Simulation summary

Calculations on hexagonal ScPtNiGa [#186] with r2SCAN yield a density of states N(E) averaged over approximately E_F ± 0.2 eV of 0.631 states/eV per atom. With r2SCAN, we obtain for Mn4Fe4Ni [I4/mmm] (remark: doubtful: it includes the strain energy of another functional's geometry) an enthalpy of formation of 0.27 eV atom⁻¹. Calculations on Cu2HgGeSeS2Te [Cm] with r2SCAN yield a Voigt–Reuss–Hill shear modulus of 24.16 GPa, a VRH Young's modulus of 64.32 GPa, a Poisson's ratio ν_H in the Hill approximation of 0.331, a polycrystalline longitudinal sound velocity of 3.958 km/s and a transverse acoustic velocity v_T in polycrystalline form of 1.989 km/s. With SevenNet-0 (machine-learned potential), we obtain for cubic TaNi7 [#225] (-3% uniaxial strain parallel to [110]) an average volume per atom of 11.5 A^3/atom. With r2SCAN-L, we obtain for trigonal Ge3Si2C [#156] (remark: doubtful: it includes the strain energy of another functional's geometry) an enthalpy of formation of 0.38 eV atom⁻¹. Calculations on MoCoPt2 [Pmm2] (spins parallel) with r2SCAN (remark: doubtful) yield an average volume per atom of 14.4 A^3/atom. Calculations on rhombohedral RuCo2Ni2Si10 [#160] (-1.2% uniaxial strain parallel to [0001]) with PBEsol yield an average volume per atom of 13.0 A^3/atom. Calculations on monoclinic Pb9Sb8S21 [#15] (shear strain of +1.12% between the [100] and [010] directions) with PBEsol yield a strain energy of 0.246 meV atom⁻¹ and a τ_shear of 0.284 GPa. With PET-OMat-S+D3(BJ) (machine-learned potential), we obtain for trigonal In7GaSb5As3 [#156] a softest optical mode frequency at q = 0 (negative if unstable) of 14.21 cm^-1. Calculations on triclinic Pt2Ni2AgRu3 [#1] with r2SCAN yield an average volume per atom of 13.6 A^3/atom. Calculations on C20H14N2O8 [P-1] (at 2 GPa) with rVV10 yield an average volume per atom of 8.7 A^3/atom. In experiments on C20H14N2O8 (P-1) at ambient pressure, the volume is 9.84 Å³/atom (296 K, diffraction). With PBEsol+DMFT, we obtain for cubic BaSrYFeO6 [#216] a maximum long-time d-shell magnetic moment in the paramagnetic phase of 2.902 μ_B and a largest instantaneous d-electron local moment of 3.162 μ_B. Calculations on tetragonal InGaSb2 [#115] with OFR2 yield a density of states N(E) averaged over approximately E_F ± 0.2 eV of 0.384 states/eV per atom and an average Fermi velocity of 10.17 10⁵ m/s. Calculations on monoclinic La4IrSeS2 [#10] (+2.4% uniaxial strain parallel to [001]) with PBEsol yield a density of states N(E) averaged over approximately E_F ± 0.2 eV of 0.743 states/eV per atom, a strain energy of 3.438 meV atom⁻¹ and a σ (uniaxial, tension positive) of 1.871 GPa. Calculations on hexagonal Ta2Nb2VN5 [#187] with r2SCAN yield a cell parameter a of 2.915 Å, a c lattice constant of 14.17 Å, a D_calc of 10.65 g/cm^3 and an average nearest-neighbor distance of 2.191 Å. Calculations on CaPbCu4O6 [Pmm2] with WC (remark: doubtful: it includes the strain energy of another functional's geometry) yield an enthalpy of formation of -1.07 eV atom⁻¹.